Computed values

Compound & Symmetry & Case & Method & Remark & Result & measured \\
\hline
triclinic B$_{3}$NO$_{6}$ & P1 & - & r²SCAN & - & ρ 1.39 g/cc; ΔE vs. competing phases 67 meV per atom; cohesive energy (E$_{coh}$) 5.92 eV atom⁻¹ & - \\
Ag2SiO3(O2) & I41/a & - & r²SCAN & - & calculated minimum direct band gap 0.59 eV & - \\
monoclinic BiPd$_{2}$ZrS$_{6}$ & P2/m & - & r2SCAN+rVV10 & - & E$_{f}$ -0.8 eV atom⁻¹ & - \\
hexagonal Zr$_{2}$Mn$_{3}$Si & P6$_{3}$/mmc & - & GGA-PBEsol & the magnetic order is undecided & total magnetic moment per atom 0.0 μB/atom & - \\
triclinic SiTeS$_{4}$ & P$\bar{1}$ & - & r2SCAN+rVV10 & - & total magnetic moment per atom 0.0 μB/atom & - \\
ScAs3S6 & R3 & - & r2SCAN+rVV10 & - & E$_{f}$ -0.6 eV atom⁻¹ & - \\
orthorhombic YBi$_{2}$OsO$_{7}$ & Amm2 & - & r²SCAN & - & bulk modulus 143 GPa & - \\
rhombohedral MgNi$_{3}$S$_{4}$(11$\bar{2}$6) surface & R$\bar{3}$m & - & r²SCAN & may be polar & surface energy γ 1.0 J m-2 & - \\
orthorhombic ZrIrAs & Pnma & start: HSE06 & G0W0 from HSE06 with spin-orbit coupling & - & classification margin from one-shot GW 0.18 eV; E$_{inv}$ (G0W0, negative for inverted bands) -2.21 eV; lasting inversion energy from one-shot GW -0.18 eV & - \\
monoclinic NiSb$_{2}$O$_{4}$ & P2$_{1}$/c & - & r2SCAN+U+rVV10 & - & maximum local moment m$_{max}$ 1.70 μB; spontaneous magnetization 0.00 T; energy by which FM order is favored over the best competing order -13.7 meV per magnetic atom & - \\
orthorhombic CuAuCrO$_{5}$ & Pnma & - & r2SCAN+U & - & cell volume per atom 14 Å³ per atom & - \\
trigonal Sc(IO$_{3}$)(SeO$_{4}$) & P3 & - & HSE & - & calculated minimum direct band gap 5.91 eV & - \\
monoclinic Mg$_{2}$Cr$_{5}$C$_{3}$ & Pm & - & r²SCAN & - & E$_{f}$ 0.1 eV atom⁻¹ & - \\
CoBe4Ga & F-43m & - & r²SCAN & - & ρ 5.20 g/cc; ΔE vs. competing phases -38 meV per atom; cohesive energy (E$_{coh}$) 3.98 eV atom⁻¹ & - \\
tetragonal CaMo$_{4}$Au$_{2}$ & I4/mmm & - & r²SCAN & - & total magnetic moment per atom 0.0 μB/atom & - \\
Fe6Zn & P4/nmm & - & r²SCAN & - & ρ 7.89 g/cc; ΔE vs. competing phases 18 meV per atom; cohesive energy (E$_{coh}$) 4.20 eV atom⁻¹; density of states at the Fermi level 0.68 per eV per atom & - \\
NiGe3 & R-3m & - & r²SCAN & - & cell volume per atom 18 Å³ per atom & - \\
monoclinic NiAl$_{2}$O$_{3}$(O$_{2}$) & C2/c & - & r2SCAN+U & - & cell volume per atom 9 Å³ per atom & - \\
trirutile nickel tantalate & - & - & r2SCAN+U & - & maximum local moment m$_{max}$ 1.71 μB; spontaneous magnetization 0.00 T; energy by which FM order is favored over the best competing order -4 meV per magnetic atom & ordered moment 1.6 μB (for Ni, 1.5 K, neutron powder diffraction) \\
GaZrO4 & P21/c & - & r²SCAN & - & cell volume per atom 12 Å³ per atom & - \\
Ti2Nb3Fe10Sn5 & Imm2 & - & r²SCAN & - & E$_{f}$ 0.0 eV atom⁻¹ & - \\
monoclinic BaAu$_{3}$GaS$_{4}$ & Pc & - & r²SCAN & - & cell volume per atom 25 Å³ per atom & - \\
trigonal MnPd$_{4}$AlB$_{2}$ & P$\bar{3}$m1 & - & r²SCAN & - & E$_{f}$ -0.2 eV atom⁻¹ & - \\
AgInGe2As4 & I-4 & start: HSE06 & G0W0 from HSE06 with spin-orbit coupling & - & classification margin from one-shot GW 0.04 eV; E$_{inv}$ (G0W0, negative for inverted bands) -0.04 eV & - \\
orthorhombic NaLi$_{6}$La$_{4}$V$_{8}$O$_{24}$ & Pmm2 & - & r²SCAN & - & maximum local moment m$_{max}$ 1.02 μB; spontaneous magnetization 0.00 T; magnitude of the spin polarization at the Fermi level 0.00 %; energy by which FM order is favored over the best competing order -26 meV per magnetic atom & - \\
tetragonal BaY$_{2}$S$_{4}$ & P$\bar{4}$m2 & - & HSE & - & calculated bandgap 1.2 eV & - \\
orthorhombic yttrium monocarbide & Cmc2$_{1}$ & - & r2SCAN+rVV10 & - & cell volume per atom 17 Å³ per atom & - \\
trigonal BaSr$_{2}$O$_{3}$ & P$\bar{3}$m1 & - & AFQMC on cohesion (against r2SCAN) & - & change in cohesive energy on going from DFT to auxiliary-field QMC -0.10 eV atom⁻¹ & - \\
orthorhombic Hf$_{3}$Si$_{5}$ & Cmcm & no spin & r²SCAN & - & E$_{f}$ -0.6 eV atom⁻¹ & - \\
orthorhombic MgNb$_{4}$FeGa$_{18}$ & Cmmm & - & r²SCAN & - & ρ 7.48 g/cc; ΔE vs. competing phases 98 meV per atom; cohesive energy (E$_{coh}$) 3.64 eV atom⁻¹; density of states at the Fermi level 0.27 per eV per atom & - \\
In(NO2)3 & R-3 & - & HSE & - & calculated bandgap 3.8 eV & - \\
cubic HfMoMn$_{4}$ & F$\bar{4}$3m & - & GGA-PBEsol & - & cell volume per atom 13 Å³ per atom & - \\